Calculated properties

- rhombohedral ordered GaP0.25As0.75 [R3m]: LDA volume 21.9 Å³ per atom
- Si3C2Sn [I-4m2], at 20 GPa: PET-OMat-S (machine-learned potential) volume 13.1 Å³ per atom
- trigonal MoNb5C3N3 [P3m1], biaxial ε_∥ = +0.75%, (0001) plane: SevenNet-l3i5 (machine-learned potential) volume 11.1 Å³ per atom
- Ga3B2P3Sb2 [R3m], at 8 GPa: GGA-PBE volume 18.3 Å³ per atom
- hexagonal GaBNAs [P-6m2], [11-20] axis strained uniaxially by +2%: r²SCAN+D4 volume 16.3 Å³ per atom
- cubic GeTe [Fm-3m]: LDA volume 25.1 Å³ per atom [experiment: volume = 27.16 Å³/atom (diffraction)]
- cubic Mn [Fm-3m], at 6 gigapascals: PET-OMat-S (machine-learned potential) volume 10.6 Å³ per atom [experiment: Mn (I-43m) at ambient pressure: volume = 12.20 Å³/atom (diffraction)]
- orthorhombic ordered W0.5Mo0.5N [Pmm2], biaxial ε_∥ = -3%, (100) plane: r²SCAN volume 9.8 Å³ per atom